At the PBE level, Mg2HfZrO6 (space group Fm-3m) shows a calculated smallest direct gap of 0.785 eV. At the HSE06@PBE level, Al2TaNbO8 (space group Pnc2) shows a calculated smallest direct gap of 5.022 eV. According to HSEsol, 1T-platinum disulphide (on the lattice of PtSe2) has a calculated smallest direct gap of 1.079 eV. According to PBEsol, SrCaTi2O6 (space group P4/mmm) has a calculated smallest direct gap of 2.153 eV. At the PBE level, 2H-zinc monosulfide (+1.2% biaxial strain in the (0001) plane) shows a calculated smallest direct gap of 2.033 eV. In the lab, unstrained ZnS (2H, P63mc) shows a band gap of 3.91 eV (2 K, gap at Gamma). At the HSE06@PBE level, Li2TaNbO6 (space group R3) (-3% uniaxial strain along [0001], other dimensions held) shows a calculated smallest direct gap of 5.653 eV. At the PBE0@PBE level, YPb2TaO6 (space group P4/mmm) (at 12 GPa) shows a calculated smallest direct gap of 3.860 eV. At the PBE level, RbLiTa2O6 (space group Fm-3m) (at 2.5 GPa) shows a calculated smallest direct gap of 2.161 eV. According to HSE06@PBE, BaReH9 (barium rhenium hydride) (space group P6_3/mmc) has a calculated smallest direct gap of 4.959 eV. At the GLLB-SC level, cubic PbTiO3 (space group Pm-3m) shows a calculated smallest direct gap of 3.101 eV. At the r2SCAN level, Hg4SnGeSe8 (space group C2) (+2.4% uniaxial strain along [010]) shows a calculated smallest direct gap of 0.701 eV. At the HSE06 level, ilmenite-type zinc tin trioxide shows a calculated smallest direct gap of 3.075 eV. Experiment gives ZnSnO3 (R-3) a band gap of 3.7 eV (powder, optical absorption).